Simulation summary

Calculations on LiAg3Br4 (space group I-42m) with hybrid DFT (HSE06) yield a theoretical widest band gap in the vicinity of the Fermi level of 3.091 eV and a theoretical energy gap between occupied and unoccupied states of 3.091 eV.
Calculations on Pt_Si (site 1 of 2) in α-trisilicon tetranitride (substituted fraction x = 1/12) with hybrid DFT (HSE06) yield a theoretical widest band gap in the vicinity of the Fermi level of 1.659 eV and a theoretical energy gap between occupied and unoccupied states of 1.659 eV. Experimentally, undoped Si3N4 (P31c) has an optical gap of 5.6 eV (powder, diffuse reflectance edge).
Calculations on P_C in LaCO (space group C2/m, No. 12) (substituted fraction x = 1/8) with hybrid DFT (HSE06) yield a theoretical widest band gap in the vicinity of the Fermi level of 1.877 eV, a theoretical energy gap between occupied and unoccupied states of 0.997 eV, a M_tot per cell of 1 μ_B and a maximum spin magnetic moment on a single atom of 0.216 μ_B.
With hybrid DFT (HSE06), we obtain for Pb2SnS2Se (space group P1) a theoretical widest band gap in the vicinity of the Fermi level of 0.274 eV and a theoretical energy gap between occupied and unoccupied states of 0.274 eV.
With DFT (r2SCAN), we obtain for Zn_Li in Li2CrO2F (space group P-3m1, No. 164) (substituted fraction x = 1/8) (remark: not the ground state) a theoretical widest band gap in the vicinity of the Fermi level of 1.896 eV and a theoretical energy gap between occupied and unoccupied states of 0.000 eV.
Calculations on neutral Va_H in SrH2S2 (space group P-3m1, No. 164) (45 atoms per supercell) with HSE06+D3(BJ) yield a theoretical widest band gap in the vicinity of the Fermi level of 2.893 eV, a theoretical energy gap between occupied and unoccupied states of 1.540 eV and a M_tot per cell of 1 μ_B.
Calculations on Er substituting for Sn in chalcopyrite ZnSnP2 (space group I-42d) (1 in 8) with DFT-PBEsol yield a theoretical widest band gap in the vicinity of the Fermi level of 0.724 eV and a theoretical energy gap between occupied and unoccupied states of 0.000 eV. Experimentally, undoped ZnSnP2 (chalcopyrite, I-42d) has a band gap of 1.66 eV (at Γ).
Calculations on Hf2ZrTi2S10 (space group P3m1, No. 156) with r²SCAN+rVV10 yield a theoretical widest band gap in the vicinity of the Fermi level of 0.523 eV and a theoretical energy gap between occupied and unoccupied states of 0.523 eV.